DFT results

Experimentally, unstrained Ca2Nb2O7 (Pna21) has a volume of 12.72 Å³/atom (diffraction).
Task: estimate the r2SCAN result for Ca2Nb2O7 (calcium pyroniobate) (C2/m) ((001)-plane biaxial strain: -2%).
Answer: V/N 16 A^3/atom

Task: estimate the HSE06+D3 result for La2Te2S (R-3m).
Answer: V/N 36 A^3/atom

Q: What does PBEsol give for Ca4P2BrI (R-3m)?
A: The V/N is 27 A^3/atom.

Task: estimate the PBEsol result for ScZn3AlO6 (R3m) (at 3 GPa).
Answer: V/N 11 A^3/atom

Q: What does r²SCAN+D3(BJ) give for BiSb3S2Se2Te2 (Pm) (uniaxially strained by -2.4% along [100])?
A: The V/N is 29 A^3/atom.

When C3H12GaN (R3m) at ambient pressure is measured, the volume is 9.78 Å³/atom (150 K, diffraction).
Task: estimate the rVV10 result for C3H12GaN (R3m) (at 6 GPa).
Answer: V/N 7 A^3/atom

Q: What does OFR2 give for RhNiZnGa (F-43m)?
A: The V/N is 13 A^3/atom.

Q: What does Stillinger-Weber (force field) give for Zn2Hg4SeTe5 (Cm)?
A: The V/N is 31 A^3/atom.